DFT results

orthorhombic PtSi, -1% [010] uniaxial strain / DFT-PBEsol / electronic density of states near the Fermi level (within about 0.2 eV): 0.239 states/eV per atom / total energy per atom referenced to zero strain: 0.841 meV/atom / applied uniaxial stress (σ > 0 for tension): -1.678 GPa
PHF<sub>2</sub> (P2<sub>1</sub>2<sub>1</sub>2<sub>1</sub>), (001) biaxial strain, ε<sub>∥</sub> = -2.25%, ε<sub>⊥</sub> = 0 / r2SCAN+D3(BJ) / ⟨d<sub>NN</sub>⟩: 1.506 angstrom / minimum first-shell distance around F: 1.598 angstrom / longest F bond length in the first coordination shell: 1.614 angstrom
cubic perovskite KSnI<sub>3</sub> (Pm-3m), under an applied pressure of 8 GPa / DFT-PBEsol / V/N: 35.8 Å^3/atom
TiTa<sub>3</sub>O<sub>8</sub> (P2/m) / DFT (r2SCAN) / electronic density of states near the Fermi level (within about 0.4 eV): 0.383 states/eV per atom / spin polarisation of the electronic states near the Fermi level: 28.57 % / maximum spin magnetic moment on a single atom: 0.427 μ_B
ScAlO3 (R3c), -1% uniaxial strain along [1-100] / DFT-PBEsol (remark: doubtful) / electron band mass: 2.54 m₀
cubic SrTiO<sub>3</sub>, -3% biaxial strain parallel to (001) / GW (G₀W₀@PBE) / calculated band gap: 3.23 eV; vs experiment: unstrained SrTiO3 (Pm-3m): band gap = 3.2 eV (bulk)
CdSc<sub>2</sub>O<sub>4</sub> (Fd-3m), in the unit cell of CdIn<sub>2</sub>O<sub>4</sub> / DFT (LDA) / calculated minimum direct energy gap: 2.400 eV
Ca<sub>4</sub>VO<sub>6</sub> (R-3c) / PBE+U / maximum spin magnetic moment on a single atom: 0.960 μ_B
ZrCl<sub>4</sub> (P2/c), under an applied pressure of 3 GPa / DFT (LDA) (remark: doubtful) / harmonic mean of the directional hole effective masses: 1.131 m₀
AlTaO<sub>4</sub> (P-4m2), under an applied pressure of 16 GPa / r2SCANh / calculated minimum direct energy gap: 4.435 eV
gamma-Si3N4 (Fd-3m) / revPBE+D3(BJ) (remark: doubtful: it includes the strain energy of another functional's geometry) / ΔH<sub>f</sub>: -1.15 eV/atom; vs experiment: formation enthalpy = -776 kJ/mol (powder, oxide melt drop solution calorimetry)
Ge<sub>2</sub>Au<sub>2</sub>Te<sub>5</sub> (P3m1), ordered P3m1 structure with 14% unlike-atom pairs / PET-MAD-S 1.6 (machine-learned potential) / ΔH<sub>f</sub>: -0.02 eV/atom